Computed values

rock-salt ZrN (space group Fm-3m)
functional: DFT (PBE)
formation enthalpy: -1.74 eV/atom
experiment: formation enthalpy -87 kcal/mol, or -1.89 eV/atom (298 K)

FeB-type HfSi (space group Pnma)
functional: r2SCAN0
formation enthalpy: -0.92 eV/atom
experiment: formation enthalpy -34 kcal/mol (298 K, listed as formation energy)

NaInTe2 (space group I4/mcm, tetragonal)
functional: HSEsol
formation enthalpy: -0.70 eV/atom

K2Au2SnS4 (space group P-1, triclinic)
functional: r2SCAN meta-GGA
formation enthalpy: -0.80 eV/atom

pyrite-type platinum diarsenide
functional: revPBE+D3
formation enthalpy: -0.53 eV/atom
experiment: formation enthalpy -176 kJ/mol (give or take 0.051, at 298 K, from decomposition pressures by torsion effusion)

rhombohedral potassium iodate (space group R3m, rhombohedral)
functional: PBE0
formation enthalpy: -0.86 eV/atom
experiment: KIO3 (monoclinic): formation enthalpy -121.5 kcal/mol (298 K)

La3CuO2S3 (space group Pnma)
functional: MS2
formation enthalpy: -2.52 eV/atom

Pt2B (space group P6_3/mmc, hexagonal)
functional: MS2
formation enthalpy: -0.10 eV/atom

rock-salt CsF (space group Fm-3m)
functional: r2SCAN meta-GGA
formation enthalpy: -2.85 eV/atom
experiment: formation enthalpy -554.8 kJ/mol (298 K, thermochemical table)

Cd4P2I3 (space group Pbca, orthorhombic)
functional: r2SCAN+rVV10, corrected for spin-orbit coupling
formation enthalpy: -0.43 eV/atom

zircon-type holmium orthovanadate
functional: revTPSS
formation enthalpy: -3.02 eV/atom

orthorhombic TiPd martensite
functional: BEEF-vdW
formation enthalpy: -0.49 eV/atom

orthorhombic perovskite silver niobate (space group Pbcm, orthorhombic)
functional: DFT (PBEsol)
formation enthalpy: -1.89 eV/atom

B11 ZrAg
functional: BEEF-vdW
formation enthalpy: -0.10 eV/atom

iron phosphorus trisulfide (space group C2/m, monoclinic)
functional: revPBE
formation enthalpy: -0.23 eV/atom

rock-salt terbium nitride
functional: vdW-DF-cx
formation enthalpy: -1.87 eV/atom
experiment: formation enthalpy -350 kJ/mol (powder, 298 K, oxide melt solution calorimetry)

pyrite-type manganese ditelluride (space group Pa-3, cubic)
functional: rev-vdW-DF2
formation enthalpy: -0.13 eV/atom
experiment: formation enthalpy -123.4 kJ/mol (cubic, 298 K)

Sr(OH)2 (space group Pnma)
functional: HSE06 hybrid DFT
formation enthalpy: -1.89 eV/atom
experiment: formation enthalpy -959 kJ/mol (298 K)

bismuth oxyiodate (space group Pca2_1, orthorhombic)
functional: optB88-vdW
formation enthalpy: -0.92 eV/atom

Ba2ZnV2O8 (space group P2_1/c, monoclinic)
functional: r2SCAN meta-GGA
formation enthalpy: -2.84 eV/atom

aluminum iodide (space group P2_1/c, monoclinic)
functional: RPBE
remark: it relaxed far from the starting structure
formation enthalpy: -0.74 eV/atom
experiment: formation enthalpy -75.2 kcal/mol (298 K)

anglesite (lead sulfate)
functional: HSE06, corrected for spin-orbit coupling
formation enthalpy: -1.42 eV/atom
experiment: formation enthalpy -919.94 kJ/mol (anglesite, 298 K)

L12 Cu3Au
functional: rVV10
formation enthalpy: -0.02 eV/atom
experiment: formation enthalpy -28.45 kJ/mol (quoted from Orr)

bismuth tungstate (space group Pca2_1, orthorhombic)
functional: HSE06 hybrid DFT
formation enthalpy: -1.65 eV/atom
experiment: formation enthalpy -1441 kJ/mol (oxide-melt solution calorimetry)

rock-salt silver bromide (space group Fm-3m, cubic)
functional: MS2
formation enthalpy: -0.23 eV/atom
experiment: formation enthalpy -23.78 kcal/mol (298.15 K)

hafnium indium carbide MAX phase
functional: revTPSS
formation enthalpy: -0.81 eV/atom

alpha-K2Hg3Sn2S8
functional: DFT (PBE)
formation enthalpy: -0.54 eV/atom

eitelite Na2Mg(CO3)2
functional: LAK
formation enthalpy: -2.07 eV/atom

copper iron selenide (space group P-42m, tetragonal)
functional: rev-vdW-DF2
formation enthalpy: -0.25 eV/atom

Na2CdGe2S6 (space group Cc, monoclinic)
functional: r2SCAN-L
formation enthalpy: -0.79 eV/atom

NbBr5 (space group P-1)
functional: vdW-DF3-opt2
formation enthalpy: -0.87 eV/atom
experiment: NbBr5 (phase not stated): formation enthalpy -556.1 kJ/mol (298 K)

NbMn2 (space group P6_3/mmc, hexagonal)
functional: revPBE+D3
formation enthalpy: -0.19 eV/atom
experiment: formation enthalpy -45.04 kJ/mol, or -0.1556 eV/atom (C14 Laves, MgZn2-type, 298 K, drop isoperibolic calorimetry in Ni bath)